First-principles data

Formula, Symmetry, System, lab value, Method, Result
defect chalcopyrite CdGa2Se4, No. 82, -, electronic permittivity 6.2 (along c), PBEsol, mean electronic relative permittivity 7.791; long-wavelength refractive index (mean over directions) 2.791
Sc4SeTe5, -, atomically thin sheet, -, PBE, energy of formation -1.1 eV/atom
WMoSe2Te2, No. 6, -, -, HSE06, calculated smallest direct gap 1.559 eV
GdN, Fm-3m, -, "GdN (Fm-3m): band gap 0.95 eV (film, 95 nm, optical absorption)", PBEsol, calculated band gap 0.0 eV